InTe, sheet by HSE06@PBE → CBM depth below vacuum 3.48 eV
cubic perovskite SrNbO₃, uniaxial strain ∥ [110]: -1.5% by DFT-LDA → lowest optical-branch frequency at the BZ center (negative for an imaginary mode) 101.0 cm^-1
NaLaHf2O6 (space group I-42m) by DFT (PBEsol) → calculated direct gap E_g,dir 4.093 eV
LaBiS3 (space group P3m1) by PET-OMat-S (machine-learned potential) → mean atomic volume 26.5 Å3/atom
AlB₃As₄ (space group Imm2) by DFT-LDA (remark: doubtful) → DOS within ~0.2 eV of E_F 0.065 states/eV per atom
Lu-In compound LuIn₃ (space group Pm3̄m) by DFT (PBEsol) → mean atomic volume 22.9 Å3/atom [expt.: volume 23.59 Å³/atom (diffraction)]
GdAgOSe (space group I4₁md) by DFT (PBEsol) → formation energy per atom -1.50 eV per atom
AlB₅N₆ (space group Amm2) by PBE+D3(BJ) (remark: doubtful) → electron band mass 1.02 m_e
Zn₄SnSiO₈ (space group I4̄) by SevenNet-0 (machine-learned potential) → mean atomic volume 12.9 Å3/atom
rubidium sodium bromide (Rb₃Na₂Br₅) (space group I4/mmm) by PET-MAD-S 1.6 (machine-learned potential) → formation energy per atom -1.95 eV per atom
ferruccite (sodium fluoborate), under biaxial strain of -0.5% in the (100) plane by HSE06@PBE → calculated energy band gap 10.38 eV
defect chalcopyrite zinc thiogallate, under biaxial strain of -1% in the (001) plane by DFT (PBE) → mean atomic volume 21.6 Å3/atom
tin carbide (SnC₃) (space group P4̄m2) by DFT (PBE) → Debye temperature Θ_D from the average sound velocity 682.0 K
Fe-Mo compound Fe₅Mo₃ (space group Im3̄m), under biaxial strain of +1.2% in the (111) plane by DFT (PBE) → unit-cell edge length a 5.965 Å, density ρ 8.874 g/cm³, average nearest-neighbour interatomic distance 2.546 Å, shortest Mo–neighbor distance in the first coordination shell 2.546 Å, maximum distance from Mo to its first-shell neighbors 2.595 Å, relative change in the (111) interplanar spacing -0.947 %
FeCo3 (space group Cmmm), +1.2% biaxial strain in the (001) plane by DFT-LDA → mean atomic volume 10.1 Å3/atom
lithium zinc fluoride (LiZnF₃) (space group Cmcm), pressure: 16 GPa by PW91 → mean atomic volume 9.1 Å3/atom
Sr-Zr-Pd-Ga compound SrZrPd₄Ga₄ (space group P4mm), under biaxial strain of -1.5% in the (001) plane by PET-OMat-S (machine-learned potential) → E(ε) − E(0) 0.690 meV per atom, mean in-plane stress σ_∥ (positive = tensile) -0.370 GPa
Hf3Nb2Cr3N8 (space group Pm) by DFT (PBEsol) → DOS within ~0.4 eV of E_F 0.323 states/eV per atom, near-E_F spin polarization -9.87 %, highest spin moment of any atom 1.997 Bohr magnetons
rhombohedral BFO (space group R3c), under biaxial strain of +1.5% in the (0001) plane, other dimensions fixed by DFT (PBEsol) (remark: doubtful) → hole effective mass (harmonic mean over directions) 3.400 m_e, E(ε) − E(0) 5.381 meV per atom
CaSnO2 (space group R3m) by r2SCAN+rVV10 → calculated energy band gap 2.03 eV
delta-molybdenum mononitride (space group P6₃mc), under biaxial strain of +2% in the (0001) plane by PET-OMAD-S (machine-learned potential) → mean atomic volume 10.1 Å3/atom [expt.: unstrained MoN (P63mc): volume 10.01 Å³/atom (diffraction)]
SbAlNP (space group R3m) by r2SCAN meta-GGA (remark: doubtful: the gap is so narrow that the bands may be inverted) → hole effective mass (harmonic mean over directions) 0.282 m_e
ZrPdGeSi (space group Pm), lattice fixed to that of ZrNiGeSi by PW91 → DOS within ~0.2 eV of E_F 0.493 states/eV per atom
MgCd₂SSe₂ (space group Imm2), under biaxial strain of -1.2% in the (001) plane by DFT-LDA (remark: doubtful; without LO-TO splitting) → ω_max(Γ) 357 cm^-1